Simulation summary

Fe₃Ni₄Ga (space group P4/mmm); r2SCAN; lowest Γ-point phonon frequency excluding acoustic modes (imaginary reported as negative): 141.0 cm^-1
elpasolite Cs2LiYCl6 (space group Fm-3m); MS2; theoretical E_gap: 5.5 eV [experiment: band gap = 7.5 eV (estimate from optical spectroscopy)]
Hf2TiCN2 (space group I4/mmm); r2SCAN; theoretical E_gap: 0.0 eV
Cs₄BeSb₂ (space group R3̄m), lattice parameters set to Cs₄BeAs₂ values; PBEsol; lowest Γ-point phonon frequency excluding acoustic modes (imaginary reported as negative): 17.85 cm^-1; mean high-frequency relative permittivity: 5.711; long-wavelength index of refraction (isotropic average): 2.390
CoGeN₂ (space group P6₃/mmc); RPA@r2SCAN; heat of formation: 0.6 eV atom⁻¹
GaAl4BAs6 (space group Cm); r2SCAN (remark: without LO-TO splitting); maximum zone-center phonon frequency (no LO-TO splitting): 582 cm^-1
TiMo₂AlC₂ MAX phase; r2SCAN-L; density of states within about 0.4 eV of the Fermi energy: 0.455 states/eV per atom
HfTiZnIn (space group P4mm); PBEsol; density of states within about 0.2 eV of the Fermi energy: 0.962 states/eV per atom; average electron speed at the Fermi level: 2.622 10⁵ m/s
NaAgAl₂S₄ (space group I4̄), -1% (001) biaxial strain; CHGNet 0.3.0 (machine-learned potential); strain energy Es: 0.253 meV atom⁻¹; average in-plane stress (tensile positive): -0.197 GPa
YFe₂GeSi (space group I4mm), -0.75% (001) biaxial strain; r2SCAN+SOC (remark: doubtful: the cells may be in different spin or electronic states, so their differences needn't come from the stated change); net spin moment: 0.7 μ_B/atom
EuC2 (space group I4/mmm); PBEsol; unit-cell edge length a: 3.809 Å; c lattice constant: 6.412 Å; volumetric mass density: 6.282 g cm⁻³; mean distance to the closest neighbouring atom: 1.708 Å
NiCo₃ (space group Pm3̄m), lattice parameters set to MoCo₃ values; PBEsol (remark: without LO-TO splitting); maximum zone-center phonon frequency (no LO-TO splitting): 214 cm^-1
B3 zinc monoxide, -2.4% [110] uniaxial strain, lateral dimensions fixed; LDA; strain energy Es: 4.823 meV atom⁻¹; σ (uniaxial, tension positive): -5.603 GPa
RhPt (space group I4₁/amd); PBEsol; cell volume per atom: 14 Å³ per atom
Zn₂AlNO₂ (space group Cmc2₁); HSE06; theoretical E_gap: 3.3 eV
Nb₅Cr (space group Cmmm); PBEsol; cell volume per atom: 16 Å³ per atom